{"formula": "Sc5N4P", "sg": "#87", "xc": "DFT-PBE", "volume per atom [Å³ per atom]": 12.9}
{"formula": "Ba2SrCl6", "sg": "#189", "xc": "PBE+D4", "volume per atom [Å³ per atom]": 28.2}
{"formula": "FeCo4Pd", "sg": "#8", "xc": "DFT-PBEsol", "volume per atom [Å³ per atom]": 11.3}
{"formula": "chalcopyrite magnesium silicon diphosphide", "sg": "#122", "xc": "DFT-PBEsol", "volume per atom [Å³ per atom]": 20.7, "experimental value": "volume 20.65 Å³/atom (diffraction)"}
{"formula": "CdO (cadmium monoxide)", "sg": "#225", "xc": "DFT (LDA)", "volume per atom [Å³ per atom]": 12.7, "experimental value": "volume 12.94 Å³/atom (diffraction)"}
{"formula": "BiSbSeTe2", "sg": "#160", "xc": "PBE+D3(BJ)", "volume per atom [Å³ per atom]": 30.5}
{"formula": "Hf3Nb5C8", "sg": "#38", "xc": "DFT-PBE", "volume per atom [Å³ per atom]": 11.7}
{"formula": "In4AlP3As2", "sg": "#1", "xc": "DFT-PBE", "volume per atom [Å³ per atom]": 26.3}
{"formula": "wurtzite MgTe", "sg": "P63mc", "xc": "DFT-r2SCAN", "volume per atom [Å³ per atom]": 33.7, "experimental value": "volume 32.42 Å³/atom (diffraction)"}
{"formula": "ScAg2Al", "sg": "Fm-3m", "xc": "DFT-PBEsol", "volume per atom [Å³ per atom]": 17.2, "experimental value": "volume 17.68 Å³/atom (diffraction)"}
{"formula": "Ge3SnSi2N8", "sg": "#6", "xc": "MACE-MPA-0 (machine-learned potential)", "volume per atom [Å³ per atom]": 12.7}
{"formula": "ZnSiO3 (zinc metasilicate)", "sg": "#12", "xc": "MACE-MPA-0 (machine-learned potential)", "volume per atom [Å³ per atom]": 9.9, "experimental value": "ZnSiO3 (C2/c): volume 11.05 Å³/atom (diffraction)"}
{"formula": "ordered Ge0.7Sn0.3", "sg": "#44", "xc": "DFT-PBE", "volume per atom [Å³ per atom]": 27.6}
{"formula": "AgAlCl4", "sg": "P-1", "xc": "PET-OMat-S+D3(BJ) (machine-learned potential)", "volume per atom [Å³ per atom]": 22.4}
{"formula": "Al2NP", "sg": "R3m", "xc": "DFT-PBEsol", "volume per atom [Å³ per atom]": 14.9}
{"formula": "BeZnO2", "sg": "I-42d", "xc": "PET-OMAD-S (machine-learned potential)", "volume per atom [Å³ per atom]": 9.0}
{"formula": "CdHgZnS3", "sg": "Imm2", "xc": "DFT (LDA)", "volume per atom [Å³ per atom]": 22.4}
{"formula": "Ga2Al2NP3", "sg": "#6", "xc": "PET-MAD-S 1.6 (machine-learned potential)", "volume per atom [Å³ per atom]": 17.9}
{"formula": "InGaAl2N4", "sg": "#156", "xc": "PET-MAD-S 1.6 (machine-learned potential)", "volume per atom [Å³ per atom]": 11.9}
{"formula": "ordered Sn0.5Si0.5O2", "sg": "#3", "xc": "DFT-PBE", "volume per atom [Å³ per atom]": 15.6}
{"formula": "Ga2AlInAs2Bi2", "sg": "#6", "xc": "DFT-PBEsol", "volume per atom [Å³ per atom]": 28.4}
{"formula": "Rb2N2O3Se2S", "sg": "#6", "xc": "AM05", "volume per atom [Å³ per atom]": 25.2}
{"formula": "hexagonal diamond elemental silicon", "sg": "#194", "xc": "PET-OMat-S (machine-learned potential)", "volume per atom [Å³ per atom]": 20.4, "experimental value": "Si (Fd-3m): volume 20.02 Å³/atom (diffraction)"}
{"formula": "CoAs (cobalt monoarsenide)", "sg": "#62", "xc": "MACE-MPA-0 (machine-learned potential)", "volume per atom [Å³ per atom]": 13.5, "experimental value": "volume 13.52 Å³/atom (diffraction)"}
{"formula": "Mg4CdHgZn2S8", "sg": "Cm", "xc": "PET-MAD-S 1.6 (machine-learned potential)", "volume per atom [Å³ per atom]": 22.6}
{"formula": "B20 manganese silicide", "xc": "MACE-MPA-0 (machine-learned potential)", "volume per atom [Å³ per atom]": 11.8, "experimental value": "volume 11.82 Å³/atom (diffraction)"}
{"formula": "alpha-caesium lead triiodide", "xc": "PET-OMAD-S+D3(BJ) (machine-learned potential)", "volume per atom [Å³ per atom]": 46.4, "experimental value": "CsPbI3 (Pnma): volume 44.39 Å³/atom (293 K, diffraction)"}
{"formula": "PtPb4", "sg": "#68", "xc": "EAM (force field)", "remark": "doubtful: it relaxed to a cell whose proportions differ from the given one's by over 8%", "volume per atom [Å³ per atom]": 29.2, "experimental value": "PtPb4 (P4/nbm): volume 26.55 Å³/atom (diffraction)"}
{"formula": "GaAlN2", "sg": "P3m1", "xc": "PET-OMat-S (machine-learned potential)", "volume per atom [Å³ per atom]": 11.2}
{"formula": "Sr3Zr2NbO9", "sg": "P-3m1", "xc": "DFT-PBE", "volume per atom [Å³ per atom]": 14.1}
{"formula": "Rb2PtS2", "sg": "#71", "xc": "PET-MAD-S 1.6 (machine-learned potential)", "volume per atom [Å³ per atom]": 26.5, "experimental value": "volume 26.33 Å³/atom (diffraction)"}
{"formula": "MgY2NiAg", "sg": "#65", "xc": "DFT-PBE", "volume per atom [Å³ per atom]": 22.5}